Simulation summary

lithium nitride (LiN<sub>3</sub>) [R-3m]; DFT-r2SCAN; volume 10.8 Å³/atom
Fe3Co3NiPt [C2/m]; MACE-MPA-0 (machine-learned potential); transverse speed of sound in a polycrystal 2.747 km/s; elastic Debye temperature 398.5 K
francium potassium arsenide (FrK<sub>2</sub>As) [Fm-3m]; DFT-HSE06; computed band gap 1.15 eV
Li2RaGeSe4 [I-42m], (100) surface, 7.0 Å film; N12-SX (remark: doubtful: it includes the strain energy of another functional's geometry); surface energy 0.33 J/m2
Y4SiSeS2 [P2/m], neutral Se vacancy, 32-atom cell, from the pure elements; PET-MAD-S 1.6 (machine-learned potential); defect formation energy 4.42 eV
Ba<sub>2</sub>Pd<sub>6</sub>GeAs [R-3m], (11-20) face, 13.3 Å thick; SevenNet-0 (machine-learned potential); surface energy 0.82 J/m2
Eu<sub>2</sub>Se<sub>3</sub>S [Imm2]; SOGGA (remark: doubtful: it includes the strain energy of another functional's geometry); energy of mixing from EuSe2 and EuS2 in the Immm structure 21.88 meV/atom
Ba<sub>2</sub>PbB<sub>6</sub>O<sub>12</sub> [R-3]; DFT-HSE06; computed widest gap near the Fermi level 5.359 eV; computed gap between filled and empty levels 5.359 eV
beta-OsP<sub>4</sub> [P-1], (001) face, 18.7 Å thick; SCAN (remark: doubtful: it includes the strain energy of another functional's geometry); surface energy 1.83 J/m2
intermetallic ScPdGa [Pnma], (001) face, 3.7 Å thick; SOGGA; density of states within about 0.2 eV of the Fermi level 1.227 states/eV per atom
cesium vanadium iodide (CsVI<sub>3</sub>) [P6<sub>3</sub>/mmc]; mBEEF (remark: not the ground state); largest spin moment on one atom 2.703 μB; vs experiment: ordered moment = 1.64 μB (for V, extrapolated to 0 K, by neutron scattering)
Sr4MgIn3 [R-3m]; r2SCAN+SOC (remark: doubtful: it includes the strain energy of another functional's geometry); energy of formation -0.44 eV/atom
intermetallic ThNiAl [P-62m], (10-10) face, 12.0 Å thick; rVV10; work function 3.30 eV
nickel silicide (Ni<sub>2</sub>Si) [P-62m]; HSEsol (remark: doubtful: it relaxed to a cell whose proportions differ from the given one's by over 8%); volume 10.5 Å³/atom; vs experiment: Ni2Si (P63/mmc): volume = 10.51 Å³/atom (diffraction)
Cd<sub>5</sub>S<sub>3</sub>Se<sub>2</sub> [Immm], neutral S vacancy (site 2 of 2), 30-atom supercell; DFT-HSE06; computed widest gap near the Fermi level 0.548 eV; computed gap between filled and empty levels 0.000 eV
magnesium zinc oxide (MgZnO<sub>2</sub>) [P6<sub>3</sub>mc], neutral Mg vacancy, 32-atom supercell, referenced to the pure elements; DFT-r2SCAN; defect formation energy 8.69 eV
MgSc2Pd4Sn [R-3m], (11-20) surface, 6.8 Å film; DFT-PBEsol; computed band gap 0.00 eV
intermetallic LaZrCu [Cmcm], (001) face, 9.9 Å thick; DFT-HSE06 (remark: doubtful: it includes the strain energy of another functional's geometry); surface energy 1.18 J/m2
gadolinium cobalt silicide (GdCo<sub>9</sub>Si<sub>2</sub>) [I4<sub>1</sub>/amd]; PET-OMat-S (machine-learned potential); bulk modulus 159 GPa
zinc-blende ZnTe, Ni atom occupying a Zn lattice site, site fraction 1/27; DFT (LDA); computed widest gap near the Fermi level 0.718 eV; computed gap between filled and empty levels 0.000 eV; vs experiment: undoped ZnTe (cubic, F-43m): band gap = 2.25 eV (300 K)
intermetallic RuPdGaAl [F-43m], Si atom occupying a Ga lattice site, site fraction 1/8; DFT-r2SCAN; substitution energy 0.32 eV
LaLuRh5B4 [Fmm2]; DFT-HSE06 (remark: doubtful: it includes the strain energy of another functional's geometry); energy of mixing from La2Rh5B4 and Lu2Rh5B4 in the Fmmm structure 14.00 meV/atom
NaLi<sub>5</sub>Te<sub>2</sub>F<sub>2</sub> [I4/mmm]; TASK; mean electron mass 0.68 m_e
AlAsO<sub>4</sub> [Cmmm], Cl atom occupying an O lattice site (next to 2 Al and 1 As), site fraction 1/32; DFT-PBEsol; substitution energy 5.27 eV
Cu<sub>2</sub>GaBSe<sub>2</sub>S<sub>2</sub> [Ama2]; DFT-r2SCAN; density 4.997 g/cm³; mean distance to the nearest neighbour 2.111 Å; lattice constant a 7.506 Å; lattice constant b 7.462 Å; lattice constant c 10.20 Å; mean distance from Se to its nearest neighbour 2.096 Å
intermetallic La<sub>3</sub>Pt<sub>2</sub>CuIn<sub>3</sub> [P-62m], (10-10) face, 6.7 Å thick; r2SCAN+SOC (remark: doubtful: it includes the strain energy of another functional's geometry); surface energy 1.17 J/m2
YAlC [Cmcm], (110) surface, 13.0 Å film; DFT-PBEsol; work function 3.34 eV
beryllium oxide (BeO) [P6<sub>3</sub>/m], (0001) face, 5.5 Å thick; DFT-HSE06; computed band gap 7.39 eV; vs experiment: bulk BeO (wurtzite, P63mc): band gap = 10.6 eV
potassium tantalum niobium oxide (K<sub>2</sub>TaNbO<sub>6</sub>) [Cm], Mo atom occupying a Ta lattice site, site fraction 1/4; r2SCAN+D3(BJ)-ATM (remark: doubtful: the moment doesn't fit the electron count, so bands are partly filled on this k-mesh); net spin moment of the cell 0.556 μB; largest spin moment on one atom 0.219 μB
magnesium manganese sulfide (Mg<sub>5</sub>MnS<sub>6</sub>) [C2/m]; DFT-PBEsol; computed widest gap near the Fermi level 1.010 eV; computed gap between filled and empty levels 1.010 eV
Sb<sub>2</sub>Se<sub>3</sub> [P2<sub>1</sub>/m]; DFT-HSE06; computed smallest direct gap 0.636 eV; vs experiment: Sb2Se3 (phase not stated): smallest direct gap = 1.17 eV (polycrystal, stoichiometric)
In<sub>3</sub>Ga<sub>2</sub>As<sub>2</sub>Sb<sub>3</sub> [C2]; SevenNet-l3i5+D3(BJ) (machine-learned potential); energy of formation -0.13 eV/atom